ordered Cd0.125Zn0.875Se0.25Te0.75 (Pmm2, #25), +0.8% equibiaxial strain in (010) by DFT (r2SCAN) => maximum distance from Cd to its first-shell neighbors 2.791 Å, ε_zz (z normal to the (010) plane) -0.564 %
GaAl2N3 (Immm, #71), +0.75% equibiaxial strain in (010) by HSEsol => theoretical direct band gap 4.037 eV; vs measured: GaAl2N3 (alloy, P63mc): band gap = 4.87 eV (film, optical transmittance and reflectance)
ordered ZnYCuAs1.5P0.5 (Cm, #8), +2% biaxial (001) strain at constant perpendicular cell length by DFT (r2SCAN) => lowest q = 0 optical phonon frequency ν_opt (minus sign if imaginary) 62.16 cm^-1
Pb4Ta2O9 (P63/m, #176) by r²SCAN+rVV10 => enthalpy of formation -2.11 eV atom⁻¹
W8NbMo (P-1, #2), -1.5% equibiaxial strain in (001) by HSE12s+SOC => cell volume per atom 15.7 Å³/atom
Al5C3N (P63mc, #186), +3% equibiaxial strain in (10-10) by DFT (r2SCAN) => lowest q = 0 optical phonon frequency ν_opt (minus sign if imaginary) 80.62 cm^-1, average high-frequency dielectric constant 6.658, directionally averaged long-wavelength refractive index 2.580
Li4ZrS4 (I-42m, #121) by PBEsol+SOC (remark: without LO-TO splitting) => ω_max(Γ) 458 cm^-1
TiRuCu4 (F-43m, #216) by hybrid DFT (HSE06) => theoretical energy gap 0.00 eV
MgLuCuP2 (P3m1, #156) by DFT (PBEsol) => arithmetic mean of the Voigt and Reuss shear moduli 46.69 GPa, VRH-averaged elastic modulus E 114.9 GPa, C11 179.3 GPa, C12 52.35 GPa, C13 46.30 GPa, C33 67.89 GPa
YScIn2N4 (I-4m2, #119) by DFT (PBEsol) => lowest q = 0 optical phonon frequency ν_opt (minus sign if imaginary) 131.6 cm^-1
ordered AlP0.5As0.5 (P3m1, #156), +2.4% biaxial (0001) strain at constant perpendicular cell length by PBEsol+D3(BJ) => theoretical energy gap 1.57 eV
RbKCaO2 (I4mm, #107) by DFT (PBEsol) => lowest q = 0 optical phonon frequency ν_opt (minus sign if imaginary) -182.6 cm^-1
CuAl2-type Ta2Ni by r²SCAN+rVV10 => density of states N(E) averaged over approximately E_F ± 0.2 eV 0.869 states/eV per atom
TaPd6Sn (P4/mmm) by MACE-MPA-0 (machine-learned potential) => arithmetic mean of the Voigt and Reuss shear moduli 69.22 GPa, VRH-averaged elastic modulus E 182.5 GPa, C11 253.7 GPa, C12 126.7 GPa, C13 127.2 GPa, C33 235.7 GPa
SrAl2Te4 (P4/nbm, #125) by DFT (r2SCAN) => enthalpy of formation -1.02 eV atom⁻¹
ordered In0.2Ga0.8N (I-4, #82) by HISS+SOC => theoretical energy gap 3.13 eV; vs measured: In0.2Ga0.8N (alloy, P63mc): band gap = 2.4 eV (film, 298 K, n-type, corrected for Fermi energy using interpolated electron mass, resonant Raman scattering)
ε-InSe (P-6m2, #187), uniaxial [11-20] strain of +1.5%, laterally clamped by DFT-LDA (remark: without LO-TO splitting) => ω_max(Γ) 228 cm^-1; vs measured: unstrained InSe (P-6m2): highest zone-centre phonon = 226 cm⁻¹ (Raman scattering)
Ca3Sc2O7 (I4/mmm) by hybrid DFT (HSE06) => cell volume per atom 13.6 Å³/atom
Hf4C3O (Cmmm, #65) by HISS => density of states N(E) averaged over approximately E_F ± 0.2 eV 0.175 states/eV per atom
Hf2GeN (P63/mmc, #194), +1.2% equibiaxial strain in (0001) by LAK => density of states N(E) averaged over approximately E_F ± 0.2 eV 0.344 states/eV per atom, average in-plane stress (tensile positive) 2.448 GPa
Ba4Pt (P2/m, #10) by DFT (r2SCAN) => lowest q = 0 optical phonon frequency ν_opt (minus sign if imaginary) 18.61 cm^-1
Cs2SbOF5 (I4mm, #107) by DFT (r2SCAN) => theoretical energy gap 3.97 eV
AgMg5 (P-62m, #189) by DFT (PBEsol) => enthalpy of formation -0.07 eV atom⁻¹
GeS2 (I-42d, #122), +3% equibiaxial strain in (001) by HISS (remark: without LO-TO splitting) => ω_max(Γ) 430 cm^-1
SrRhIrGe2 (I-4m2) by hybrid DFT (HSE06) => density of states N(E) averaged over approximately E_F ± 0.2 eV 0.206 states/eV per atom
LaAgBi2 (P4/nmm) by WC => density of states N(E) averaged over approximately E_F ± 0.2 eV 0.326 states/eV per atom
InGa2PSb2 (P3m1, #156), at a pressure of 4 GPa by DFT (r2SCAN) => cell volume per atom 26.2 Å³/atom
Ca2La4CoNi3 (Cm, #8), +2% equibiaxial strain in (001) by DFT (PBEsol) => lowest q = 0 optical phonon frequency ν_opt (minus sign if imaginary) 50.96 cm^-1
Al4PSb3 (R3m) by hybrid DFT (HSE06) => enthalpy of formation -0.33 eV atom⁻¹
MgO (Fm-3m), +0.5% uniaxial strain along [111] by hybrid DFT (HSE06) => theoretical direct band gap 6.511 eV, strain-induced change in total energy 0.414 meV atom⁻¹, uniaxial stress (tension positive) 1.812 GPa; vs measured: unstrained MgO (rock-salt, Fm-3m): band gap = 7.8 eV (approximate)
SnGeSi4 (I-4m2), +1.2% shear strain between [110] and [001] by hybrid DFT (HSE06) => theoretical energy gap 0.85 eV
In3AlPAs3 (R3m) by MACE-MPA-0 (machine-learned potential) => lowest q = 0 optical phonon frequency ν_opt (minus sign if imaginary) 37.48 cm^-1